Calculated properties

According to PET-OMAD-S (machine-learned potential), InAl4N5 [#82] (remark: without LO-TO splitting) has a highest zone-center phonon frequency of 696 cm⁻¹.

According to PBEsol+D3(BJ), K2NaLiZn2O4 [#8] (at the lattice parameters of Rb2NaLiZn2O4) has a calculated band gap of 1.4 eV.

In the lab, unstrained Bi2O3 (P21/c) shows a static permittivity of 18.2 (298 K, at 2 MHz). At the GGA-PBEsol level, HP-Bi2O3 [P31c] (+0.8% biaxial strain in the (10-10) plane) shows a static dielectric constant of 46.

At the r²SCAN level, Co2Al2Si [#164] (+1% strain applied along the [0001] axis) (remark: without LO-TO splitting) shows a highest zone-center phonon frequency of 389 cm⁻¹.

At the PET-OMAD-S (machine-learned potential) level, In2Ga5N7 [#119] shows a bulk modulus of 163 GPa.

According to optB88-vdW, PbS2 [#205] has a calculated smallest direct gap of 1.116 eV.

At the r²SCAN level, Zn4Sb2IBr [#82] shows a calculated smallest direct gap of 1.560 eV.

At the PET-MAD-S 1.6 (machine-learned potential) level, In2Ga3P4Sb [R3m] (+0.8% biaxial strain in the (0001) plane) shows a lowest optical phonon at the zone centre (negative if imaginary) of 39.23 cm⁻¹.

At the PET-MAD-S 1.6 (machine-learned potential) level, AgAlO2 [#122] shows a mean lattice thermal conductivity at 300 K of 2.442 W/(m K), a lattice thermal conductivity across the c axis at 300 K of 2.540 W/(m K), a lattice thermal conductivity along the c axis at 300 K of 2.246 W/(m K) and a mean lattice thermal conductivity at 300 K with a single isotope of each element of 2.449 W/(m K).

When unstrained BN (F-43m) is measured, the volume is 5.91 Å³/atom (diffraction). According to GFN1-xTB (tight binding), BN [#187] (-4.5% strain applied along the [1-100] axis) has a volume of 9 Å³ per atom.

According to DFT-LDA, LuTaN2 [P63/mmc] (remark: doubtful: it includes the strain energy of another functional's geometry) has a formation energy of -1.9 eV per atom.

According to MS-B86bl, GaAlNAs [#160] (under +3.6% shear between [0001] and [11-20]) has a calculated band gap of 0.0 eV.

According to r²SCAN, CaTiF6 [#12] (remark: without LO-TO splitting) has a highest zone-center phonon frequency of 654 cm⁻¹.

At the r²SCAN level, MnP-type PdSi [Pnma] (-3% biaxial strain in the (001) plane) shows a longest distance from Si to its first shell of neighbours of 2.654 Å and a strain normal to the (001) plane of 3.309 %.

At the PET-OMAD-S (machine-learned potential) level, CdAlSbSe [#160] shows a bulk modulus of 50 GPa.

According to GGA-PBEsol, MgCd3Rh4Ge2 [Cm] has a longitudinal speed of sound in a polycrystal of 4.527 km/s, a transverse speed of sound in a polycrystal of 2.236 km/s and an elastic Debye temperature of 290.2 K.

At the SOGGA level, MnCo2Al3 [P4/mmm] shows a volume of 12 Å³ per atom.

At the DFT-LDA level, Ba2HfS2Te2 [#139] shows a volume of 29 Å³ per atom.

At the r²SCAN level, IrGe2 [#225] shows a density of 10.81 g/cm³, a mean distance to the nearest neighbour of 2.563 Å, a lattice constant a of 5.919 Å and a mean distance from the Ge site to its 4 nearest neighbours of 2.563 Å.

According to mBEEF, PrSeF [#129] has a largest spin moment on one atom of 1.955 μB.

According to HSE, Sr2BiH2 [#139] has a volume of 23 Å³ per atom.

At the r²SCAN level, Be2Zn3S4Se [I-4m2] shows a volume of 18 Å³ per atom.

At the BEEF-vdW level, Hf2SSe2Te [#156] (+1.5% strain along [11-20], no Poisson relaxation) shows a density of states within about 0.2 eV of the Fermi level of 0.217 states/eV per atom, an energy relative to the unstrained cell of 1.503 meV/atom and a uniaxial stress, positive in tension of 1.301 GPa.

According to r²SCAN, Zn6S5Te [#8] (-1% strain applied along the [010] axis) has a lowest optical phonon at the zone centre (negative if imaginary) of 48.25 cm⁻¹.

When GeO2 (P42/mnm) is measured, the volume is 9.21 Å³/atom (diffraction). At the GGA-PBEsol level, tetragonal GeO2 shows a volume of 9 Å³ per atom.

At the DFT-LDA level, NiCu3Ag [#8] (remark: doubtful: it includes the strain energy of another functional's geometry) shows an energy of mixing from NiCu4 and NiAg4 in the I4/m structure of 55.24 meV/atom.

According to GGA-PBEsol, TaVSn [Imma] has a longitudinal speed of sound in a polycrystal of 4.882 km/s, a transverse speed of sound in a polycrystal of 2.533 km/s and an elastic Debye temperature of 327.8 K.

At the HSE level, Cd3ZnO4 [#215] shows a formation energy of -1.1 eV per atom.

According to HSE, Ta4WMoAg2 [#38] has a density of states within about 0.2 eV of the Fermi level of 0.604 states/eV per atom.

According to HSE, PbTe2 [Pa-3] has a calculated smallest direct gap of 0.954 eV.

At the MACE-MPA-0 (machine-learned potential) level, AuGaO2 [#166] (under 15 GPa) shows a volume of 12 Å³ per atom.

At the SevenNet-0 (machine-learned potential) level, VW3 [#71] shows a bulk modulus of 291 GPa.